DFT results

InCrS$_{3}$ (R3c) / HSE06 / calculated minimum direct band gap: 1.74 eV
Li$_{2}$MgSiS$_{4}$ (Pmn2$_{1}$) / r2SCAN / calculated minimum direct band gap: 3.80 eV
scheelite-type yttrium(III) phosphate / HSE06 / calculated minimum direct band gap: 7.35 eV; vs measured: YPO4 (I41/amd): optical gap 8.55 eV (powder, 7 K, exciton peak in VUV luminescence excitation spectrum)
LiZn2BO4 (Pc) / r2SCAN / calculated minimum direct band gap: 3.45 eV